According to DFT (r2SCAN), VNiGa in P63/mmc has a shear modulus G of 75 GPa and an elastic modulus (E) of 194 GPa.

At the DFT (r2SCAN) level, Ca<sub>8</sub>Nb<sub>7</sub>VO<sub>24</sub>(O<sub>2</sub>)<sub>4</sub> in P1 shows a formation enthalpy of -2.84 eV/atom.

At the r²SCAN+rVV10 level, brannerite-type CdV2O6 in C2/m shows a shear modulus G of 50 GPa and an elastic modulus (E) of 131 GPa.

At the DFT (r2SCAN) level, CaAl2Si2-type BaCd<sub>2</sub>As<sub>2</sub> shows a mass per unit volume of 6.14 g/cm3, a formation energy with respect to competing phases of -86 meV atom⁻¹ and a cohesive energy of 2.79 eV/atom.

At the r²SCAN+U+rVV10 level, cobalt gallium oxide (CoGa<sub>2</sub>O<sub>4</sub>) in Fd-3m shows a mass per unit volume of 6.03 g/cm3 and a formation energy with respect to competing phases of -48 meV atom⁻¹.

Experiment gives Rb2MnTe2 (Ibam) a volume of 39.08 Å³/atom (diffraction). According to DFT (r2SCAN), rubidium manganese telluride (Rb<sub>2</sub>MnTe<sub>2</sub>) in Ibam has a V/N of 39.9 Å^3/atom.

Experiment gives ZrPdSn (F-43m) a density of 8.32 g/cm³ (AgAsMg type, powder, X-ray density). At the r²SCANh level, ZrPdSn in F-43m shows a calculated lowest direct bandgap of 1.68 eV, a calculated SOC-corrected band gap of 0.85 eV, a mass per unit volume of 8.24 g/cm3 and a formation energy with respect to competing phases of -175 meV atom⁻¹.

At the DFT (r2SCAN) level, cubic antiperovskite Mn<sub>3</sub>InN shows a mass per unit volume of 7.09 g/cm3, a formation energy with respect to competing phases of -16 meV atom⁻¹, a cohesive energy of 3.71 eV/atom and a total density of states (TDOS) at E<sub>F</sub> of 0.52 per eV per atom.

At the hybrid DFT (HSE06) level, beryllium gallium telluride (BeGa<sub>2</sub>Te<sub>4</sub>) in I-4 shows a calculated energy gap of 1.58 eV.

According to r²SCAN+rVV10, Ag<sub>2</sub>HgGeTe<sub>2</sub>S<sub>2</sub> in Fmm2 has a formation enthalpy of -0.15 eV/atom.

According to HSE06, as a correction to r²SCAN+rVV10, PtAsSe(100) surface in Pbcn has a HSE06 ionization potential of 5.82 eV and a HSE06 electron affinity of 4.06 eV.

At the hybrid DFT (HSE06) level, Bi<sub>3</sub>SbTe<sub>6</sub> in P2<sub>1</sub>/m shows a calculated lowest direct bandgap of 1.00 eV and a calculated SOC-corrected band gap of 0.52 eV.

Measurements on In2Ge2O7 (C2/m) find a band gap of 4.43 eV. At the hybrid DFT (HSE06) level, thortveitite-type In2Ge2O7 in C2/m shows a calculated lowest direct bandgap of 3.83 eV and a calculated SOC-corrected band gap of 3.82 eV.

At the DFT (r2SCAN) level, cerium nickel boride (Ce<sub>2</sub>Ni<sub>5</sub>B<sub>4</sub>) in C2/m shows a mass per unit volume of 7.64 g/cm3, a formation energy with respect to competing phases of 14 meV atom⁻¹, a cohesive energy of 5.58 eV/atom and a total density of states (TDOS) at E<sub>F</sub> of 0.69 per eV per atom.

According to DFT (r2SCAN), intermetallic Sc<sub>2</sub>Mg<sub>3</sub>Ru in P4/mmm has a shear modulus G of 37 GPa and an elastic modulus (E) of 92 GPa.

At the DFT (r2SCAN) level, intermetallic LaIr<sub>4</sub>In<sub>6</sub> in P-6m2 shows a calculated energy gap of 0.00 eV.

At the r²SCAN+rVV10 level, the (101) surface of AgZn2AlSe4 in I-42m shows a surface energy σ of 0.59 J m-2.

At the hybrid DFT (HSE06) level, Sr<sub>3</sub>B<sub>2</sub>S<sub>6</sub> in R-3c shows a calculated lowest direct bandgap of 3.69 eV and a calculated SOC-corrected band gap of 3.65 eV.

At the hybrid DFT (HSE06) level, Ca5MnO6 in C2/m (remark: the magnetic order is undecided) shows a site magnetic moment (max.) of 4.36 μB and an energy by which FM order is favored over the best competing order of 0.0 meV per magnetic atom.

According to r²SCAN+rVV10, chalcopyrite CuBS<sub>2</sub> has a V/N of 13.9 Å^3/atom.

According to DFT (r2SCAN), intermetallic Hf<sub>2</sub>NiAl<sub>3</sub> in R-3m has a formation enthalpy of -0.59 eV/atom.

At the G0W0@HSE06 level, Li2CaGeO4 in I-42m (start: HSE06) shows a smallest direct quasiparticle gap from G0W0 on top of HSE06 of 7.72 eV and an excess of the smallest direct quasiparticle bandgap over the fundamental one in one-shot GW from HSE06 of 0.04 eV.

In experiments on ZnGa2Se4 (I-4), the band gap is 2.2 eV (defect chalcopyrite, 298 K, approximate). At the hybrid DFT (HSE06) level, defect chalcopyrite ZnGa<sub>2</sub>Se<sub>4</sub> in I-4 shows a calculated energy gap of 2.52 eV.

According to DFT (r2SCAN), Nb3Cd2N in P4132 has a bulk modulus of 184 GPa.

At the DFT (r2SCAN) level, λ-WFe<sub>2</sub> shows a formation energy E<sub>f</sub> of the most favorable swap defect between two different elements of 1.05 eV.

At the r²SCAN+rVV10 level, LiTeBr4 in Cccm shows a V/N of 29.1 Å^3/atom.

At the DFT (r2SCAN) level, the (011) surface of Pt3Si in Pnma (remark: on (011), with the saddle 0.04 eV below the gas) shows an energy barrier for dissociating gaseous H<sub>2</sub>O on the surface (r²SCAN) of 0.00 eV.

At the DFT (r2SCAN) level, Zn2Sn2SbAs3 in C2 shows an electronic dielectric permittivity ε<sub>el</sub> (r2SCAN meta-GGA) of 15.49.

At the DFT (r2SCAN) level, the (10-10) surface of RbYTe2 in P63/mmc shows a surface energy σ of 0.37 J m-2.

According to DFT (r2SCAN), a (100)-oriented surface of gadolinium nickel carbide (GdNiC<sub>2</sub>) in Amm2 has a work function φ of 2.94 eV.

At the r²SCAN+rVV10 level, thorium technetium bromide (ThTcBr) in R-3m shows a V/N of 27.7 Å^3/atom.

According to r²SCAN+rVV10, Bi<sub>3</sub>Se<sub>2</sub>Br in Cmmm has a V/N of 29.1 Å^3/atom.